Simulation summary

Q: What does DFT-PBE give for KSb5S8 (space group #7)?
A: The volume is 28.1 Å³/atom.

Task: estimate the r2SCANh result for YAG (Y3Al5O12).
Answer: computed band gap 6.01 eV
Measurements on it find a band gap of 6.5 eV.

Q: What does r2SCAN-L give for TaCl5 (space group #12)?
A: The formation energy is -1.55 eV/atom.
When it is measured, the formation enthalpy is -1.485 eV/atom (298 K).

Task: estimate the RPBE result for beta-Na2S2 (space group P63/mmc).
Answer: volume 24.2 Å³/atom
Experimentally, Na2S2 (R-3m) has a volume of 26.23 Å³/atom (diffraction).

Q: What does revTPSS give for c-BAs?
A: The computed least direct gap is 3.37 eV.
Measurements on it find a smallest direct gap of 4.12 eV (298 K, ellipsometry).

Q: What does B3LYP give for MgCu2-type CaAl2?
A: The lattice constant a is 8.065 Å.
In the lab, CaAl2 (Fd-3m) shows a = 8.035 Å (MgCu2 type).

Q: What does r2SCAN+U give for sursassite Mn2Al3Si3O11(OH)3?
A: The formation energy is -2.70 eV/atom.

Task: estimate the B3LYP result for rock-salt BaO.
Answer: lattice constant a 5.600 Å
Measurements on BaO (Fm-3m) find a = 5.534 Å (cubic).

Task: estimate the BLYP result for marcasite-type RuP2 (space group #58).
Answer: formation energy -0.49 eV/atom

Task: estimate the optB86b-vdW result for C15 LuIr2.
Answer: lattice constant a 7.469 Å
As measured, it has a = 7.443 Å (C15).

Q: What does OFR2 give for alpha-CuN3?
A: The volume is 11.4 Å³/atom.

Q: What does DFT-PBEsol give for Na2ZnSn2S6 (space group #43)?
A: The lattice constant a is 12.977 Å, the lattice constant b is 23.403 Å and the lattice constant c is 7.268 Å.
Experiment gives it a = 12.951, b = 23.58, c = 7.285 Å (293 K, diffraction, on the paper's own axes).

Task: estimate the optB86b-vdW result for GdAl2 (space group Fd-3m).
Answer: elastic constant C33 166 GPa, elastic constant C44 58.8 GPa and elastic constant C66 58.8 GPa
In experiments on it, the C44 is 64.61 GPa (4 K, measured elastic constants).

Q: What does LAK give for 3C-SiC (space group F-43m)?
A: The bulk modulus is 221 GPa.
Measurements on it find a bulk modulus of 225 GPa (zinc blende (3C, beta), quoted earlier experiment).

Task: estimate the DFT-PBEsol result for Ce8Sb2S15 (space group #110).
Answer: spin moment of Ce 0.90 μB

Q: What does AM05 give for full-Heusler Ru2VGe?
A: The volume is 13.1 Å³/atom.

Task: estimate the hybrid DFT (HSE06) result for AlSb.
Answer: Debye temperature 300 K
In experiments on it, the Debye temperature is 292 K.

Task: estimate the rev-vdW-DF2 result for MnI2 (space group #164).
Answer: volume 32.8 Å³/atom

Q: What does AM05 give for cubic PbF2?
A: The isotropic shear modulus is 23.7 GPa, the isotropic Young's modulus is 64.0 GPa, the isotropic Poisson's ratio is 0.350, the elastic constant C11 is 108 GPa, the elastic constant C12 is 52.6 GPa and the elastic constant C13 is 52.6 GPa.
In experiments on it, the shear modulus is 22.97 GPa (fluorite, single crystal, 300 K, Hill average of single-crystal constants, ultrasonic pulse), the Young's modulus is 60.6 GPa (β), the Poisson's ratio is 0.334 (fluorite, 298 K, Hill average of single-crystal elastic constants, resonance), the C11 is 88.8 GPa (fluorite, single crystal) and the C12 is 47.2 GPa (fluorite, single crystal).

Q: What does DFT-PBEsol give for hambergite (Be2(BO3)(OH))?
A: The electronic permittivity is 2.69.

Task: estimate the DFT-PBEsol result for fcc Pb.
Answer: longitudinal speed of sound 2.37 km/s, transverse speed of sound 1.05 km/s and Debye temperature 111 K
As measured, it has a longitudinal speed of sound of 2160 m/s (293 K), a transverse speed of sound of 700 m/s (rolled) and a Debye temperature of 88 K (fcc, 298 K).

Q: What does an optimally tuned hybrid with spin-orbit coupling give for orthorhombic BaBr2 (space group #62) (r2SCAN+rVV10 optimized structure)?
A: The computed least direct gap is 6.69 eV.

Q: What does revPBE+D3 give for Sr2InNbO6 (space group #14) (remark: of the electrons alone, at long wavelengths)?
A: The refractive index is 2.17 and the birefringence is 0.0108.

Task: estimate the DFT (LDA) result for L12 ThRh3.
Answer: volume 16.5 Å³/atom
In experiments on ThRh3 (Pm-3m), the volume is 17.73 Å³/atom (diffraction).

Q: What does DFT (LDA) give for YNiGe3 (space group #65)?
A: The formation energy is -0.68 eV/atom.

Task: estimate the HSE06 with spin-orbit coupling result for tellurobismuthite (Bi2Te3) (r2SCAN+rVV10 optimized structure).
Answer: computed least direct gap 0.19 eV
In experiments on Bi2Te3 (R-3m), the smallest direct gap is 0.18 eV.

Task: estimate the G₀W₀@r2SCAN result for SrAl2O4 (space group #4) (based on the r2SCAN crystal structure).
Answer: computed least direct gap 7.44 eV
Measurements on it find a band gap of 6.5 eV.

Q: What does PBE+D3 give for Na2In2GeSe6 (space group #9)?
A: The volume is 28.0 Å³/atom.
In experiments on Na2In2GeSe6 (Cc), the volume is 28.33 Å³/atom (293 K, diffraction).

Q: What does PBE0 give for tetragonal CsPb2Br5?
A: The lattice constant a is 8.545 Å and the lattice constant c is 15.955 Å.
Experimentally, it has a = 8.476, c = 15.197 Å (powder XRD).

Q: What does DD-r2SCANH with spin-orbit coupling give for Zn2P2S6 (space group C2/m) (on the r2SCAN+rVV10 structure)?
A: The computed band gap is 3.63 eV.
When it is measured, the band gap is 3.3 eV (optical absorption).

Task: estimate the DFT (r2SCAN) result for cubic BaZrO3 (space group Pm-3m).
Answer: isotropic shear modulus 100 GPa, elastic constant C11 318 GPa, elastic constant C12 85.5 GPa, elastic constant C13 85.5 GPa and elastic constant C33 318 GPa
In experiments on BaZrO3 (Pm-3m), the shear modulus is 103 GPa (cubic perovskite).

Task: estimate the r2SCAN+D3 result for CsLu7S11 (space group Cmce).
Answer: lattice constant a 15.158 Å, lattice constant b 13.291 Å and lattice constant c 18.696 Å
In experiments on it, a = 15.228, b = 13.357, c = 18.777 Å (293 K, diffraction, on the paper's own axes).